Within PBEsol, tellurium-site arsenic (site 2 of 2) in Ge6SSe3Te2 in P1 (1-in-8 replacement) is found to have an a-axis lattice constant of 4.060 angstrom, a b-axis length of 7.882 angstrom, a c of 8.871 angstrom, a doped-site bond distance d_avg, averaged over the 6 nearest neighbours of 2.730 angstrom and a relative change in mean atomic volume of -1.447 %.
The (101) surface of W4Ir5Zn in P4/mmm (11.0 Å film) was studied in BEEF-vdW, where its work function Φ equals 4.72 eV.
Within PBEsol+DMFT, a neutral aluminum-site vacancy in V2AlN in P63/mmc (32 atoms per supercell) is found to have a largest long-lived d-shell local moment in the paramagnetic state of 0.223 Bohr magnetons and a maximum equal-time d-shell moment of 1.850 Bohr magnetons.
Within LDA, Ir substituting for Si in fluorite-type CoSi2 in Fm-3m (1 in 32) is found to have a D(E) averaged from about 0.4 eV below to about 0.4 eV above EF of 0.358 states/eV per atom.
The (001) surface of ZrIr2Si in Cmcm (13.8 Å film) was studied in vdW-DF, where its work function Φ equals 3.63 eV.
Within HSE06, neutral antisite molybdenum on the niobium sublattice in TiNbMo6 in P4/mmm (32 atoms per supercell) is found to have a D(E) averaged from about 0.4 eV below to about 0.4 eV above EF of 0.502 states/eV per atom.
Within vdW-DF3-opt2, the (11-20) HfPt2O6 surface in P-31m (d_slab = 10.4 Å) is found to have a valence band maximum below the vacuum level of 6.48 eV.
Ga substituting for Mn in MnCo2Al in Fm-3m (1 in 8) was studied in r²SCAN, where its substitution energy E_sub equals 0.22 eV.
Within r²SCAN, neutral antisite carbon on the nitrogen sublattice in ZrMo3C2N2 in C2/m (32 atoms per supercell) is found to have a D(E) averaged from about 0.4 eV below to about 0.4 eV above EF of 0.314 states/eV per atom.
Within r2SCAN+SOC, La2PdAl2 in C2/m (remark: doubtful: it includes the strain energy of another functional's geometry) is found to have an E_f of -0.63 eV per atom.
HfAgAu3 in Amm2 was studied in r2SCAN+SOC, where its calculated Eg equals 0.00 eV.
Within PBEsol, the (11-20) CsCrSe2 surface in R-3m (d_slab = 7.7 Å) is found to have a valence band maximum below the vacuum level of 2.93 eV.
La6RuIr2Rh in R3 was studied in vdW-DF2, where its D(E) averaged from about 0.4 eV below to about 0.4 eV above EF equals 0.576 states/eV per atom.
Within MACE-MPA-0 (machine-learned potential), TiCu7Au2 in C2/m is found to have an incompressibility of 136 GPa.
Phosphorus-site silicon (site 2 of 4) in InAl5P4Sb2 in P1 (1-in-12 replacement) was studied in PET-MAD-S 1.6 (machine-learned potential), where its substitution energy E_sub equals 1.72 eV.
Within PET-OMat-S (machine-learned potential), Sc8P2As2BiSb3 in C2/m is found to have a Voigt–Reuss–Hill shear modulus of 38.35 GPa, an isotropic Young's modulus in the Voigt–Reuss–Hill (VRH) scheme of 98.30 GPa, a frequency of the highest optical mode at Γ in the computed cell of 285.1 cm-1, an energy relative to the composition-weighted average of Sc4PAsBi2 and Sc4PAsSb2 in their Imma forms of -5.428 meV/atom, a Poisson's ratio (Hill) of 0.282 and a longitudinal wave velocity of the polycrystalline aggregate of 4.913 km s⁻¹.
Within MACE-MPA-0 (machine-learned potential), a neutral sodium-site vacancy in NaLiBe2As2 in P-3m1 (54-atom host supercell, chemical potentials taken from the elemental phases) is found to have a formation energy E_f of 1.46 eV.
Within LDA, Cu6AuSn in P-6m2 is found to have a D(E) averaged from about 0.4 eV below to about 0.4 eV above EF of 0.302 states/eV per atom.
Zirconium-site scandium (13-fold site) in Zr6CoSn2 in P-62m (1-in-18 replacement) was studied in PBEsol, where its substitution energy E_sub equals -0.01 eV.
Within PBEsol, NiAs-type NiPo is found to have a C13 of 79.01 GPa, a C33 of 149.7 GPa, a C44 of 40.42 GPa, a Poisson's ratio (Hill) of 0.341, a longitudinal wave velocity of the polycrystalline aggregate of 3.699 km s⁻¹ and a S-wave velocity of the polycrystalline material of 1.816 km s⁻¹.
CrI3 in R-3 was studied in HISS, where its calculated Eg equals 1.89 eV. When CrI3 (R-3) is measured, the optical gap is 1.5 eV (film, 1 layer, differential reflectance).
Within PBEsol, indium-site silicon in Pd5In2Ge in Pbam (1-in-8 replacement) is found to have a substitution energy E_sub of -0.17 eV.
Within PBEsol, the (110) surface of BaVS3 in Cmc21 (23.0 Å film) is found to have a work function Φ of 3.44 eV.
Within rigid-ion Morse (force field), Sr6ZrO8 in Fm-3m is found to have a Voigt–Reuss–Hill shear modulus of 40.35 GPa, an isotropic Young's modulus in the Voigt–Reuss–Hill (VRH) scheme of 101.7 GPa, a C11 of 139.9 GPa, a C12 of 36.23 GPa, a C44 of 34.10 GPa and a Poisson's ratio (Hill) of 0.261.
the (100) InAl2NP2 surface in Imm2 (d_slab = 9.4 Å) was studied in vdW-DF2, where its valence band maximum below the vacuum level equals 5.59 eV.
Within PBEsol, the (100) AgCuSb surface in P4/nmm (d_slab = 12.5 Å) is found to have a work function Φ of 4.67 eV.
Mg2Sc2RhAg3 in I4/mmm was studied in OFR2, where its D(E) averaged from about 0.4 eV below to about 0.4 eV above EF equals 0.588 states/eV per atom.
the (100) Hf8Si surface in I4/mmm (d_slab = 13.9 Å) was studied in r²SCAN, where its average nearest-neighbor distance ⟨dNN⟩ equals 2.968 angstrom, its slab thickness between the outermost nuclei equals 12.25 angstrom and its smallest interatomic separation equals 2.739 angstrom.
Within r²SCAN, the (11-20) Lu2Te3 surface in R-3 (d_slab = 14.6 Å) is found to have a surface energy γ of 0.58 J/m².
S substituting for N in Na5MoNO4 in Cmcm (1 in 4) was studied in HSE06, where its calculated largest eigenvalue gap in the neighborhood of the Fermi level equals 1.978 eV, its calculated energy of the lowest unoccupied state relative to the highest occupied state equals 1.978 eV and its total spin magnetic moment of the cell equals 1 Bohr magnetons.
Indium-site cadmium in Sc3In2Al in P4/mmm (1-in-8 replacement) was studied in PBEsol, where its D(E) averaged from about 0.4 eV below to about 0.4 eV above EF equals 0.815 states/eV per atom.
Within PBEsol, the (11-20) CsBrF6 surface in R-3m (d_slab = 11.5 Å) is found to have a valence band maximum below the vacuum level of 8.09 eV.